Simulation summary

rhombohedral V3Mg4O7 [R-3, No. 148] by HSE06 -> volume per atom 9.5 A^3/atom
Ca2ZnO3 [Cmc21] by r2SCAN -> volume per atom 14.7 A^3/atom
hexagonal V3Ti2P5 [P-6m2, No. 187] by r2SCAN+rVV10 -> volume per atom 14.7 A^3/atom
monoclinic AlBi2O5 [P21, No. 4] by r2SCAN+rVV10 -> volume per atom 13.6 A^3/atom
orthorhombic RuZn3O5 [Pmn21, No. 31] by r2SCAN -> volume per atom 11.3 A^3/atom
YCu3O6 [P-1] by r2SCAN -> volume per atom 11.3 A^3/atom
tetragonal BiLaOSeS [P4/nmm, No. 129] by vdW-DF3-opt2 -> volume per atom 23.9 A^3/atom
orthorhombic VTiZrO6 [Ama2, No. 40] by r2SCAN+U -> volume per atom 11.1 A^3/atom
AuNbSbTe4 [Pnma] by r2SCAN+rVV10 -> volume per atom 28.6 A^3/atom
orthorhombic AlSi2C2N [Cmc21, No. 36] by r2SCAN+rVV10 -> volume per atom 10.3 A^3/atom
hexagonal Mn2As2Se5 [P63/mmc, No. 194] by r2SCAN+rVV10 -> volume per atom 21.6 A^3/atom
Ga2SiO3 [P21] by r2SCAN -> volume per atom 14.4 A^3/atom
cubic Fe4RbSb12 [Im-3, No. 204] by r2SCAN -> volume per atom 23.5 A^3/atom
tetragonal Al2FeMn [I4/mmm, No. 139] by r2SCAN -> volume per atom 13.4 A^3/atom
monoclinic NbMg2N3 [C2/c, No. 15] by r2SCAN -> volume per atom 12.3 A^3/atom
monoclinic VZrSbO7 [P21/m, No. 11] by r2SCAN+rVV10 -> volume per atom 14.6 A^3/atom
TlPbOF [P4/nmm] by r2SCAN+rVV10 -> volume per atom 20.6 A^3/atom
tetragonal AlHgMgCuSe4 [I-4, No. 82] by r2SCAN+rVV10 -> volume per atom 24.2 A^3/atom
nevskite (BiSe) by r2SCAN+D4 -> volume per atom 30.4 A^3/atom [experimental value: BiSe (Fm-3m): volume = 26.87 Å³/atom (diffraction)]
tetragonal Al3NiMn2 [P4/mmm, No. 123] by r2SCAN -> volume per atom 13.1 A^3/atom
trigonal MgGeBi2 [P3m1, No. 156] by r2SCAN+rVV10 -> volume per atom 29.6 A^3/atom
monoclinic Pd3FeGe4 [Pm, No. 6] by PBEsol -> volume per atom 15.0 A^3/atom
tetragonal SnBaNa2Te4 [I-42m, No. 121] by r2SCAN+rVV10 -> volume per atom 36.3 A^3/atom
monoclinic RuLu2O6 [C2/c, No. 15] by r2SCAN -> volume per atom 12.1 A^3/atom
monoclinic Hf2MnCaSe6 [P2/m, No. 10] by r2SCAN -> volume per atom 25.3 A^3/atom
triclinic Ta2TiO7 [P-1, No. 2] by r2SCAN+rVV10 -> volume per atom 11.4 A^3/atom
Cs2NaEuF6 [Fm-3m] by r2SCAN+rVV10 -> volume per atom 18.3 A^3/atom
tetragonal SrSe2 [I4/mcm, No. 140] by r2SCAN -> volume per atom 27.8 A^3/atom
CrAuAl2 [Pmn21], no spin by r2SCAN -> volume per atom 14.4 A^3/atom
orthorhombic SrN2 [Immm, No. 71] by r2SCAN -> volume per atom 16.7 A^3/atom
Ti7Mn8Sn5 [I-4m2] by r2SCAN -> volume per atom 16.7 A^3/atom
orthorhombic InMn3Cs3AsF9 [C222, No. 21] by HSE06 -> volume per atom 17.9 A^3/atom